Computed values

| Compound | Symmetry | Case | Theory | Remark | Result | lab value |
|---|---|---|---|---|---|---|
| Ag2TaNbO6 | R-3 | - | GGA-PBEsol | - | formation enthalpy -1.96 eV per atom | - |
| Ac2ZnGe | Fm-3m | constrained to the Ac2ZnSn lattice | PET-OMat-S (machine-learned potential) | - | longitudinal acoustic velocity (polycrystalline average) 2.602 km/s; polycrystalline shear wave velocity 1.370 km/s; elastic Debye temperature θ_D 143.1 K | - |
| MgO | Fm-3m | biaxially strained by +4.5% in the (111) plane, cell otherwise fixed | GGA-PBE | without LO-TO splitting | maximum zone-center phonon frequency (no LO-TO splitting) 287 cm⁻¹ | unstrained MgO (rocksalt, Fm-3m): highest zone-centre phonon = 396 cm⁻¹ (single crystal, 300 K, infrared spectroscopic ellipsometry) |
| ZrI4 | P2/c | uniaxial strain ε = -2.4% along [100] | PBE+D3(BJ) | - | unit-cell edge length a 6.991 angstrom; lattice constant b 8.413 angstrom; length of lattice vector c 6.989 angstrom; density 5.053 g/cm³; mean NN distance 2.776 angstrom; distance from zirconium to the closest atom in its first coordination shell 2.714 angstrom | unstrained ZrI4 (monoclinic, P2/c): density = 4.793 g/cm³ |
| FeNiSi2 | P2_1 | uniaxial ε_[100] = +3%, ε_⊥ = 0 | SevenNet-0 (machine-learned potential) | - | strain energy 7.202 meV/atom; uniaxial tensile stress (negative in compression) 6.509 GPa | - |
| Pt2GeSi | Pmc21 | +1.2% uniaxial strain along [001] | GGA-PBEsol | - | DOS within ~0.2 eV of E_F 0.233 states/eV per atom; strain energy 1.093 meV/atom; uniaxial tensile stress (negative in compression) 1.898 GPa | - |
| Ge3SiC2 | P3m1 | at a pressure of 2 GPa | GFN1-xTB (tight binding) | - | cell volume per atom 15.9 Å³ per atom | - |
| Zn4Se3Te | P3m1 | - | GGA-PBEsol | - | lowest Γ-point phonon frequency excluding acoustic modes (imaginary reported as negative) 36.35 cm⁻¹ | - |
| MoSe2 | - | 2D sheet, in-plane ε_xx = ε_yy = +1.5% | LDA | doubtful | orientationally averaged effective hole mass (harmonic average) 0.581 m_e | - |
| Cd5SeTe4 | R3m | -1.6% isotropic strain within the (0001) plane | GGA-PBE | - | calculated E_g (direct) 0.280 eV | unstrained Cd5SeTe4 (alloy, F-43m): band gap = 1.43 eV (photoluminescence) |
| GeSnSSe | Amm2 | at a pressure of 6 GPa | PET-OMat-S (machine-learned potential) | - | cell volume per atom 21.2 Å³ per atom | - |
| WIrO6 | P4/mmm | uniaxial strain ε = -1.2% along [001] | r²SCAN | - | unit-cell edge length a 5.359 angstrom; length of lattice vector c 3.731 angstrom; density 7.317 g/cm³; mean NN distance 1.878 angstrom; distance from tungsten to the closest atom in its first coordination shell 1.865 angstrom; maximum first-shell bond length around tungsten 1.890 angstrom | - |
| GeSi5N8 | Pm | - | RPBE | - | calculated bandgap energy 4.19 eV | - |
| CuPt-ordered Ga2PAs | - | - | PET-MAD-S 1.6 (machine-learned potential) | - | c44 39.14 GPa; isotropic Poisson ratio (VRH) 0.236; empirically predicted hardness H_V 6.732 GPa; longitudinal acoustic velocity (polycrystalline average) 5.220 km/s; polycrystalline shear wave velocity 3.067 km/s; elastic Debye temperature θ_D 364.1 K | - |
| ScIn3O6 | R3 | +1.6% isotropic strain within the (0001) plane | GGA-PBE | - | unit-cell edge length a 5.597 angstrom; length of lattice vector c 14.45 angstrom; density 6.169 g/cm³; mean NN distance 2.140 angstrom; distance from scandium to the closest atom in its first coordination shell 2.104 angstrom; maximum first-shell bond length around scandium 2.218 angstrom | - |
| In8P7As | Fmm2 | +1% isotropic strain within the (001) plane | PET-OMAD-S (machine-learned potential) | - | cell volume per atom 26.0 Å³ per atom | - |
| InGaSe2 | R3m | - | PBE+D3(BJ) | - | cell volume per atom 26.7 Å³ per atom | - |
| Ti3Ta3Ru4Cu2 | P-3m1 | -2.4% isotropic strain within the (0001) plane | r²SCAN | doubtful: the average over energy may be far from the value at the Fermi level itself, and can even change the other way | DOS within ~0.4 eV of E_F 0.494 states/eV per atom | - |
| GeSiN2O | Cc | - | PET-OMAD-S (machine-learned potential) | - | cell volume per atom 12.9 Å³ per atom | - |
| Na2CoGaO4 | C2/m | uniaxial strain ε = +2.4% along [010] | LDA+U | - | calculated bandgap energy 2.42 eV | - |
| Sr2NiGaF9 | P2_1 | - | PBE+U | - | highest spin magnetic moment among all atomic sites 1.830 Bohr magnetons | - |
| TiPtSi2 | P2_1/m | +1.5% isotropic strain within the (001) plane | PET-MAD-S 1.6 (machine-learned potential) | doubtful: it relaxed to a cell whose proportions differ from the given one's by over 8% | strain energy 1.616 meV/atom; mean in-plane stress (negative in compression) 1.138 GPa | - |
| Sm3Co2Sn7 | Cmmm | - | GGA-PBE | - | unit-cell edge length a 4.585 angstrom; lattice constant b 27.39 angstrom; length of lattice vector c 4.563 angstrom | - |
| Ag3Cu3Sn2 | Pmm2 | +0.75% isotropic strain within the (100) plane | GGA-PBE | - | DOS within ~0.2 eV of E_F 0.292 states/eV per atom; mean in-plane stress (negative in compression) 0.533 GPa | - |
| CrN | I4/mmm | - | r²SCAN | - | bulk elastic modulus 270 GPa | CrN (Pnma): bulk modulus = 262 GPa (powder, 295 K, synchrotron XRD in a diamond-anvil cell) |
| In7AlP2As6 | Pm | - | LDA | doubtful: the gap is so narrow that the bands may be crossed or inverted | calculated E_g (direct) 0.040 eV | - |
| AgAuMn2As2 | P-4m2 | - | GGA-PBEsol | - | net magnetic moment μ 1.16 μ_B/atom | - |
| WSnS3Se | P3m1 | - | PET-OMAD-S (machine-learned potential) | doubtful: it includes the strain energy of another functional's geometry | formation enthalpy -0.37 eV per atom | - |
| Ga2AlPAs2 | C2 | +2.25% isotropic strain within the (001) plane | GFN1-xTB (tight binding) | - | cell volume per atom 23.2 Å³ per atom | - |
| W2MoS9 | Cmmm | at a pressure of 1.5 GPa | GGA-PBE | - | unit-cell edge length a 9.047 angstrom; lattice constant b 15.66 angstrom; length of lattice vector c 4.648 angstrom; density 3.792 g/cm³; mean NN distance 2.330 angstrom; distance from sulfur to the closest atom in its first coordination shell 2.324 angstrom | - |
| pyrophanite (MnTiO3) | - | - | MS2 | doubtful: it includes the strain energy of another functional's geometry | formation enthalpy -2.67 eV per atom | formation enthalpy = -1360.1 kJ/mol (pyrophanite, 298.15 K) |
| SiIn | Fm-3m | - | PET-MAD-S 1.6 (machine-learned potential) | - | formation enthalpy 0.46 eV per atom | - |